| Compound | Space group | Case | Theory | Remark | Result | measured |
|---|---|---|---|---|---|---|
| CdPbTe₂ | Imma | - | PBE | doubtful: it includes the strain energy of another functional's geometry | relative energy vs. R3̄m ordering 10.50 meV per atom | - |
| AlBrPRb | Cc | in the RbFePBr lattice | PBEsol | - | calculated minimum vertical band gap 1.842 eV | - |
| Sr2ZrRuO6 | Pmm2 | - | PBEsol | doubtful: the run may have ended in a false, metastable or unconverged electronic or spin state | electronic density of states near the Fermi level (within about 0.2 eV) 0.518 states/eV per atom; largest single-site spin moment (m_max) 0.001 Bohr magnetons | - |
| BBaF₂O₃Sc | P6̄2c | - | r2SCAN | - | hole eff. mass (directional harmonic avg.) 4.307 mₑ; Hill-averaged shear modulus GH 33.68 GPa; E_VRH 86.95 GPa; C11 126.0 GPa; C12 74.87 GPa | - |
| GaSn | P6₃mc | - | WC | - | D(EF) 0.409 states/eV per atom; average Fermi velocity 8.853 10⁵ m/s | - |
| MoSeTe | P6̄m2 | - | rev-vdW-DF2 | - | bulk modulus B0 45 GPa | - |
| Bi₂Sb | C2/m | +1% [001] uniaxial strain | MACE-MPA-0 (machine-learned potential) | - | ΔE vs. the undeformed cell 0.080 meV per atom; uniaxial stress (tension positive) 0.059 GPa | - |
| CaF2-type nickel disilicide | - | - | GFN1-xTB (tight binding) | - | atomic volume 15.0 A^3/atom | volume 13.17 Å³/atom (diffraction) |
| PtS₄W | P6̄m2 | - | rVV10 | - | electronic density of states near the Fermi level (within about 0.2 eV) 0.473 states/eV per atom | - |
| C₅NbTa₂W₂ | C2 | external pressure of 8 GPa | PBEsol | - | lattice constant a 6.387 Å; b 5.105 Å; c-axis length 6.538 Å; density ρ 13.75 g/cm3; avg. NN distance rNN 2.188 Å; Nb-site bond length averaged over the 6 nearest neighbours 2.214 Å | - |
| Mn₃Pt₂Re₃ | P6̄m2 | - | LDA | doubtful | electronic density of states near the Fermi level (within about 0.2 eV) 0.408 states/eV per atom | - |
| AsNSc₂ | Cm | - | PBEsol | - | first-shell ⟨d⟩ at the Sc site 2.125 Å | - |
| N₂NbTa | P6̄m2 | - | PET-MAD-S 1.6 (machine-learned potential) | - | relative energy vs. P6̄2m ordering 2.584 meV per atom | - |
| MgGeO3 | C2/m | +1% biaxial strain in the (001) plane | PBEsol | - | longest center-to-vertex distance in the Mg coordination polyhedron 2.171 Å; lattice strain perpendicular to the (001) planes -0.403 % | - |
| rutile (titanium dioxide) | - | +1.2% [001] uniaxial strain | Buckingham (force field) | - | atomic volume 10.2 A^3/atom | unstrained TiO2 (P42/mnm): volume 10.41 Å³/atom (diffraction) |
| In2TeSe | P3m1 | - | r²SCAN+D3(BJ) | - | hole eff. mass (directional harmonic avg.) 0.178 mₑ; Hill-averaged shear modulus GH 13.97 GPa; E_VRH 35.17 GPa; C11 62.05 GPa; C12 20.08 GPa | - |
| NiCu | Pm-3m | - | SevenNet-l3i5 (machine-learned potential) | - | formation energy 0.05 eV atom⁻¹ | - |
| BiDyPt | F4̄3m | (001)-plane biaxial strain: -0.5% | PBE | - | density ρ 12.11 g/cm3; avg. NN distance rNN 2.933 Å; distance from dysprosium to the closest atom in its first coordination shell 2.933 Å; longest center-to-vertex distance in the Dy coordination polyhedron 2.933 Å | - |
| NiO | Fm-3m | +2.4% biaxial strain in the (001) plane | PBE | not the ground state; doubtful | density ρ 6.649 g/cm3; avg. NN distance rNN 2.012 Å; distance from nickel to the closest atom in its first coordination shell 2.012 Å; lattice strain perpendicular to the (001) planes -4.266 % | unstrained NiO (Fm-3m): density 6.8 g/cm³ (crystallised) |
| RbAu3Se2 | P-3m1 | +2.4% biaxial strain in the (0001) plane | PBEsol | - | lattice constant a 6.157 Å; c-axis length 5.173 Å; density ρ 8.158 g/cm3; avg. NN distance rNN 2.653 Å; distance from selenium to the closest atom in its first coordination shell 2.451 Å; longest center-to-vertex distance in the Se coordination polyhedron 2.451 Å | unstrained RbAu3Se2 (P-3m1): a = 6.112, c = 5.224 Å (diffraction) |
| NiCuSe2S2 | P2/m | +1% uniaxial strain along [001] | optB88-vdW | - | calculated E_gap 0.00 eV | - |
| PdCo2 | P-3m1 | - | PBEsol | - | magnetization M 1.25 μ_B/atom | - |
| HfO₃Zn | R3c | - | PBE | - | formation energy -2.65 eV atom⁻¹ | - |
| CoGe₄Ni₃ | Pm | (001)-plane biaxial strain: -1.2% | PBEsol | - | lattice constant a 5.252 Å; b 3.330 Å; c-axis length 5.887 Å; density ρ 8.477 g/cm3; avg. NN distance rNN 2.310 Å; distance from germanium to the closest atom in its first coordination shell 2.296 Å | - |